Simulation summary

Q: What does MEAM (force field) give for Fe₅Ni in C2/m, No. 12 (+1.2% axial strain in the [010] direction)?
A: The mean atomic volume is 11.7 Å3/atom.

Task: estimate the PET-MAD-S 1.6 (machine-learned potential) result for W₃Mo₃B₂P₂ in Amm2, No. 38 ((001) biaxial strain, ε = +1%).
Answer: mean atomic volume 12.9 Å3/atom

Task: estimate the DFT-PBEsol result for NaLiS2 in P63/mmc.
Answer: mean atomic volume 18.7 Å3/atom

Task: estimate the MACE-MPA-0 (machine-learned potential) result for MnFePt₂ in P4/mmm, No. 123 (remark: not the ground state).
Answer: mean atomic volume 14.4 Å3/atom

Task: estimate the DFT (LDA) result for SnO in F4̄3m, No. 216.
Answer: mean atomic volume 19.5 Å3/atom
In the lab, SnO (P4/nmm) shows a volume of 17.46 Å³/atom (diffraction).

Task: estimate the DFT-PBE result for RbAgGeF₆ in P3m1, No. 156.
Answer: mean atomic volume 17.1 Å3/atom

Task: estimate the MACE-MPA-0 (machine-learned potential) result for W2MoGeSi5 in Cm.
Answer: mean atomic volume 13.8 Å3/atom

Q: What does DFT-PBEsol give for SnGe₄Si in Imm2, No. 44 ((001) biaxial strain, ε = -1%)?
A: The mean atomic volume is 23.9 Å3/atom.

Q: What does rev-vdW-DF2 give for SnGeO2 in P4/nmm (+3% uniaxial strain along [110])?
A: The mean atomic volume is 16.4 Å3/atom.

Task: estimate the DFT-PBEsol result for rock-salt ZrN in Fm-3m (-1% uniaxial strain along [110]).
Answer: mean atomic volume 11.7 Å3/atom
Measurements on unstrained ZrN (Fm-3m) find a volume of 11.99 Å³/atom (diffraction).

Task: estimate the DFT-PBE result for ZrTaNb₄N₆ in P3m1, No. 156 (at a pressure of 20 GPa).
Answer: mean atomic volume 10.4 Å3/atom

Task: estimate the PET-MAD-S 1.6 (machine-learned potential) result for YPb₂Ge₂ in P3̄m1, No. 164.
Answer: mean atomic volume 28.6 Å3/atom

Q: What does GFN1-xTB (tight binding) give for W₂MoNbS₈ in P3m1, No. 156 (at a pressure of 4 GPa)?
A: The mean atomic volume is 16.0 Å3/atom.

Task: estimate the DFT-PBE result for rock salt NaI (-4.5% axial strain in the [111] direction).
Answer: mean atomic volume 34.2 Å3/atom
As measured, unstrained NaI (Fm-3m) has a volume of 33.90 Å³/atom (diffraction).

Q: What does PBE+U give for Mn₂TiV₂O₈ in P2₁/c, No. 14?
A: The mean atomic volume is 12.1 Å3/atom.

Q: What does SevenNet-0 (machine-learned potential) give for Zr₅C₂N₃ in C2/m, No. 12?
A: The mean atomic volume is 12.7 Å3/atom.

Task: estimate the DFT-r2SCAN result for HfSnO₄ in P4/mmm, No. 123.
Answer: mean atomic volume 10.8 Å3/atom

Task: estimate the PET-MAD-S 1.6 (machine-learned potential) result for Cs2SnI6 in Fm-3m (+1.5% biaxial strain in the (001) plane).
Answer: mean atomic volume 45.4 Å3/atom
In the lab, unstrained Cs2SnI6 (Fm-3m) shows a volume of 43.67 Å³/atom (293 K, diffraction).

Q: What does DFT (LDA) give for MgCdZn2O4 in P3m1?
A: The mean atomic volume is 12.4 Å3/atom.

Task: estimate the PBE+D3 result for RbC₈ in P6/mmm, No. 191 ((0001) biaxial strain, ε = +2%).
Answer: mean atomic volume 14.0 Å3/atom

Q: What does DFT-PBEsol give for NbTi3Ge4 in Pmmm?
A: The mean atomic volume is 15.8 Å3/atom.

Task: estimate the CHGNet 0.3.0 (machine-learned potential) result for SiC in P3m1.
Answer: mean atomic volume 10.5 Å3/atom
When SiC (R3m) is measured, the volume is 10.34 Å³/atom (diffraction).

Q: What does PET-MAD-S 1.6 (machine-learned potential) give for Mg2CdZnO4 in P4/mmm?
A: The mean atomic volume is 10.6 Å3/atom.

Q: What does SevenNet-l3i5 (machine-learned potential) give for CuInSn in Cm, No. 8 (remark: doubtful)?
A: The mean atomic volume is 22.4 Å3/atom.

Q: What does DFT-r2SCAN give for rutile GeO₂ in P4₂/mnm, No. 136?
A: The mean atomic volume is 9.4 Å3/atom.
In experiments on it, the volume is 9.22 Å³/atom (diffraction).

Q: What does PET-MAD-S 1.6 (machine-learned potential) give for trigonal BaSi2 in P-3m1?
A: The mean atomic volume is 25.4 Å3/atom.
When it is measured, the volume is 25.20 Å³/atom (diffraction).

Q: What does SevenNet-l3i5 (machine-learned potential) give for CsCl-type TaMo ((111) biaxial strain, ε = +1%)?
A: The mean atomic volume is 17.1 Å3/atom.

Q: What does PBE+D3(BJ) give for AsPN2Cl4 in Cm?
A: The mean atomic volume is 23.8 Å3/atom.

Task: estimate the DFT-PBEsol result for MgTaNbO₆ in P4₂nm, No. 102 ((001) biaxial strain, ε = +0.75%).
Answer: mean atomic volume 11.5 Å3/atom

Task: estimate the DFT-r2SCAN result for cubic PbHfO₃.
Answer: mean atomic volume 13.9 Å3/atom
In experiments on PbHfO3 (Pbam), the volume is 13.97 Å³/atom (diffraction).

Q: What does rev-vdW-DF2 give for SnCdSe₂ in P6̄m2, No. 187?
A: The mean atomic volume is 33.4 Å3/atom.

Q: What does WC give for Ba₂ZrSnO₆ in Fm3̄m, No. 225?
A: The mean atomic volume is 14.5 Å3/atom.